PBEsol gives Al₂NiPtCo₂ [#99] a lowest optical phonon at the zone centre (negative if imaginary) of 114.1 cm⁻¹.
r2SCAN gives TiMnF₆ [#225] (uniaxially strained by +2% along [111], zero transverse strain) a lowest optical phonon at the zone centre (negative if imaginary) of 24.10 cm⁻¹.
PET-MAD-S 1.6 (machine-learned potential) predicts that Rh₆TiV [#123] has an energy of formation of -0.55 eV/atom.
r2SCAN gives BiSbV2O8 [P2] a mean distance from Bi to its 4 nearest neighbours of 2.206 Å and a mean distance from Sb to its 4 nearest neighbours of 2.108 Å.
PBEsol gives ScLuSe₂ [#166] a volume of 20.5 Å³/atom.
PBEsol+DMFT predicts that HfVGe [P4/nmm] has a calculated band gap of 0.00 eV.
LDA predicts that HgPbS₂ [#12] (remark: doubtful: the cell is unstable against strain in DFT) has a shear modulus (Hill average) of 10.86 GPa, a Young's modulus (Hill average) of 30.66 GPa and a Poisson's ratio (Hill average) of 0.412.
rVV10 predicts that Te₄AsP₃I₄ [#156] has an elastic constant C33 of 36.83 GPa, an elastic constant C44 of 14.19 GPa, a highest zone-centre vibration of the computed cell of 270.0 cm⁻¹, an energy of mixing from TeAsI and TePI in the P3m1 structure of -0.877 meV/atom and a Poisson's ratio (Hill average) of 0.263.
PBEsol gives SrMg2AuGa [I4mm] a lowest optical phonon at the zone centre (negative if imaginary) of 76.41 cm⁻¹, a resistivity from phonons at 300 K (in the basal plane) of 17.01 μΩ cm, a resistivity from phonons at 300 K (along c) of 13.52 μΩ cm, an electron-phonon coupling constant λ of 0.430 and an electrons' mean free path at 300 K of 7.513 nm.
LDA gives FeSi [Pm-3m] (-2% biaxial strain in the (110) plane) (remark: doubtful: the average over energy may be far from the value at the Fermi level itself, and can even change the other way) a density of states within about 0.2 eV of the Fermi level of 0.343 states/eV per atom.
LDA gives Ba2Cu [P-3m1] an energy of formation of 0.09 eV/atom.
optPBE-vdW gives Cd3Pt4Zn [I4/mmm] a density of states within about 0.2 eV of the Fermi level of 0.268 states/eV per atom.
r2SCAN gives CuAuCaSi₂ [#119] (in the unit cell of CaNiCuSi₂) a mean distance to the nearest neighbour of 2.455 Å and a mean distance from the Au site to its 4 nearest neighbours of 2.395 Å.
PET-OMAD-S (machine-learned potential) predicts that chalcopyrite ZnSiAs2 [I-42d] has a volume of 21.4 Å³/atom.
LDA gives monoclinic As₂Te₃ a volume of 27.0 Å³/atom. In experiments on it, the volume is 28.25 Å³/atom (diffraction).
HSE06+D3 predicts that tetragonal CHN has a lowest optical phonon at the zone centre (negative if imaginary) of 213.3 cm⁻¹.